When Mg₂Cu₃In (space group Cmmm) is calculated with HSE06 hybrid DFT, the calculated E_gap is 0.0 eV.

When Al8P5Sb3 (space group Pm) (+2.25% biaxial strain in the (010) plane, other dimensions held) is calculated with HSE06 hybrid DFT, the calculated E_gap is 1.0 eV.

When MgSnN2 (space group I-42d) (+1% uniaxial strain along [100]) is calculated with HSE06 hybrid DFT, the calculated E_gap is 2.2 eV. When unstrained MgSnN2 (alloy, Fm-3m) is measured, the band gap is 2.3 eV.

We ran HSEsol on PbZnS₂ (space group Pmn2₁) (at 2 GPa) and found that its calculated E_gap is 0.8 eV.

When RhAl₆Ge₂ (space group P-62m) is calculated with HISS, the calculated E_gap is 0.0 eV.

We ran r2SCAN meta-GGA on CaAgLaGa (space group F-43m) and found that its calculated E_gap is 0.0 eV.

When Pt₂AgGa (space group Fmmm) is calculated with HSE06 hybrid DFT, the calculated E_gap is 0.0 eV.

We ran revM06 on cubic Na₃Sb (+0.5% uniaxial strain along [001]) and found that its calculated E_gap is 2.7 eV. When Na3Sb (hexagonal, Na3As type, P63/mmc) is measured, the band gap is 1.1 eV (n-type).